compound  space group  system  theory  remark  result  experiment
ordered Sn₀.₂₅Ge₀.₂₅Si₀.₅O₂  P2/m  point defect Va_Ge×, 48-atom cell  HSE06 hybrid DFT  -  calculated largest eigenvalue gap in the neighborhood of the Fermi level 2.754 eV; calculated electronic gap between occupied and empty levels 0.085 eV; net spin magnetisation per cell 4 μ_B; highest spin moment of any atom 0.772 μ_B  -
Cs₂AuAs  Cmcm  point defect Va_As×, 32-atom cell  HSE06 hybrid DFT  doubtful: the moment doesn't fit the electron count, so bands are partly filled on this k-mesh  calculated largest eigenvalue gap in the neighborhood of the Fermi level 1.051 eV; calculated electronic gap between occupied and empty levels 0.000 eV; net spin magnetisation per cell 0.750 μ_B; highest spin moment of any atom 0.033 μ_B  -
FeIn₂Se₄  I4̄  point defect Bi_Fe, 1 in 5  HSE06 hybrid DFT  doubtful: the moment doesn't fit the electron count, so bands are partly filled on this k-mesh  calculated largest eigenvalue gap in the neighborhood of the Fermi level 1.857 eV; calculated electronic gap between occupied and empty levels 0.000 eV; net spin magnetisation per cell 15.25 μ_B; highest spin moment of any atom 3.523 μ_B  -
Cd₅Zn₂STe₆  P1  -  HSE06 hybrid DFT  -  calculated largest eigenvalue gap in the neighborhood of the Fermi level 1.562 eV; calculated electronic gap between occupied and empty levels 1.562 eV  -
wolframite InTaO₄  P2/c  point defect P_O (next to 1 In and 2 Ta), 6.25% P  HSE06 hybrid DFT  -  calculated largest eigenvalue gap in the neighborhood of the Fermi level 1.684 eV; calculated electronic gap between occupied and empty levels 1.684 eV; net spin magnetisation per cell 1 μ_B; highest spin moment of any atom 0.433 μ_B  -
Mg₃Cd₃S₅Te  Cm  point defect As_S (site 3 of 5), 1 in 15  r2SCAN+D3(BJ)-ATM  -  calculated largest eigenvalue gap in the neighborhood of the Fermi level 1.543 eV; calculated electronic gap between occupied and empty levels 0.000 eV  -
Ga3PAs2  P3m1  neutral P-on-Ga antisite (site 2 of 6), 36-atom cell  HSE06 hybrid DFT  -  calculated largest eigenvalue gap in the neighborhood of the Fermi level 0.523 eV; calculated electronic gap between occupied and empty levels 0.523 eV  -
Mg₂AsN₃  Cmc2₁  point defect P_N (next to 1 As), 1 in 24  PBEsol0  doubtful: the cell isn't fully relaxed  calculated largest eigenvalue gap in the neighborhood of the Fermi level 4.265 eV; calculated electronic gap between occupied and empty levels 4.265 eV  -
In₇P₃As₄  Imm2  point defect Hᵢ×, 28-atom cell  HSE06 hybrid DFT  -  calculated largest eigenvalue gap in the neighborhood of the Fermi level 0.703 eV; calculated electronic gap between occupied and empty levels 0.000 eV  -
TaS₄  C2/c  -  DD-RSH-CAM+SOC  -  calculated largest eigenvalue gap in the neighborhood of the Fermi level 1.471 eV; calculated electronic gap between occupied and empty levels 1.471 eV  -
stibnite (Sb₂S₃)  -  -  DD-r2SCANH  -  calculated largest eigenvalue gap in the neighborhood of the Fermi level 1.808 eV; calculated electronic gap between occupied and empty levels 1.808 eV  band gap = 1.72 eV (orthorhombic, 298 K, direct)
tetragonal LaVO₄  -  -  DSH  -  calculated largest eigenvalue gap in the neighborhood of the Fermi level 6.139 eV; calculated electronic gap between occupied and empty levels 6.139 eV  LaVO4 (monoclinic monazite, P21/c): band gap = 3.4 eV (powder, 300 K, diffuse reflectance)